At the DFT-r2SCAN level, Ba5Ac2Nb16O40 (space group Pm) shows an enthalpy of formation of -3.01 eV/atom.
At the r2SCAN+rVV10 level, WSeBr$_{4}$ (space group Cm, monoclinic) shows an enthalpy of formation of -0.45 eV/atom.
At the DFT-r2SCAN level, Ti$_{3}$B$_{4}$C (space group R$\bar{3}$m, rhombohedral) shows an enthalpy of formation of -1.07 eV/atom.
At the DFT-HSE06 level, Zn$_{2}$PtO$_{4}$ (space group P4$_{1}$22, tetragonal) shows an enthalpy of formation of -1.12 eV/atom.
At the DFT-r2SCAN level, AuTh$_{2}$ON (space group I$\bar{4}$m2, tetragonal) shows an enthalpy of formation of -2.15 eV/atom.
According to DFT-r2SCAN, Th3RuBe2Al3 (space group P-62m) has an enthalpy of formation of -0.38 eV/atom.
At the r2SCAN+D4 level, YOF (space group P$\bar{3}$m1, trigonal) shows an enthalpy of formation of -4.19 eV/atom. When YOF (R-3m) is measured, the formation enthalpy is -1235 kJ/mol, or -4.266 eV/atom (powder, 298 K, oxide melt drop solution calorimetry).
According to r2SCAN+rVV10, KCaI$_{3}$ (space group R$\bar{3}$c, rhombohedral) has an enthalpy of formation of -1.75 eV/atom.
At the r2SCAN+rVV10 level, ThZrBi (space group I4/mmm, tetragonal) shows an enthalpy of formation of -0.53 eV/atom.
At the r2SCAN+rVV10 level, Zr$_{2}$Bi (space group I4/mmm, tetragonal) shows an enthalpy of formation of -0.45 eV/atom.
At the rVV10 level, Ga2ZrCl6 (space group R-3) shows an enthalpy of formation of -1.58 eV/atom.
According to DFT (LDA), BaAg2SnGe (space group I4mm) has an enthalpy of formation of -0.41 eV/atom.
According to DFT-HSE06, Sr$_{2}$HfZrO$_{6}$ (space group P2$_{1}$/c, monoclinic) has an enthalpy of formation of -3.44 eV/atom.
At the DFT-r2SCAN level, ScNiGe (space group Pnma, orthorhombic) shows an enthalpy of formation of -0.85 eV/atom.
According to DFT-r2SCAN, Na$_{3}$Sn (space group Fm$\bar{3}$m, cubic) has an enthalpy of formation of -0.18 eV/atom.
According to DFT-PBE, full-Heusler Ir$_{2}$MnSi has an enthalpy of formation of -0.34 eV/atom.
According to DFT-r2SCAN, PtBeSi (space group F$\bar{4}$3m, cubic) has an enthalpy of formation of -0.51 eV/atom.
At the DFT-HSE06 level, FrLaO$_{2}$ (space group P4/nmm, tetragonal) shows an enthalpy of formation of -2.52 eV/atom.
At the DFT-PBEsol level, CsPd$_{5}$SbS$_{2}$ (space group P4/mmm, tetragonal) shows an enthalpy of formation of -0.57 eV/atom.
According to DFT-r2SCAN, ThCr2Si2-type YIr$_{2}$Si$_{2}$ has an enthalpy of formation of -1.18 eV/atom.
At the r2SCAN+rVV10 level, 1T-TaTe$_{2}$ (space group P$\bar{3}$m1, trigonal) shows an enthalpy of formation of -0.39 eV/atom.
At the DFT-PBEsol level, LiPdH (space group P$\bar{6}$m2, hexagonal) shows an enthalpy of formation of -0.38 eV/atom.
At the optB86b-vdW level, Hg$_{3}$(BF$_{4}$)F (space group I$\bar{4}$, tetragonal) shows an enthalpy of formation of -1.81 eV/atom.
At the r2SCAN+rVV10 level, CdZnGeSe$_{4}$ (space group I$\bar{4}$, tetragonal) shows an enthalpy of formation of -0.56 eV/atom.